Simulation summary

formula & space group & functional & calculated band gap E_g [eV] & experiment \\
\hline
Cl2 Li1 O4 Sb3 & #38 & HSE06 & 2.9 & - \\
Cd1 Cu2 Ge1 Se2 Te2 & #42 & HSE06 & 0.6 & - \\
Au1 Na3 O2 & #136 & r2SCAN & 2.0 & - \\
wurtzite-stannite Cu2CdGeS4 & Pmn21 & HSE06 & 1.7 & band gap = 2.04 eV (powder, external quantum efficiency edge) \\